Q: What does GGA-PBE give for rhombohedral KYS2 [R-3m, #166] (+1.5% biaxial strain in the (0001) plane)?
A: The atomic volume is 27 A^3/atom.
In experiments on unstrained KYS2 (R-3m), the volume is 25.54 Å³/atom (293 K, diffraction).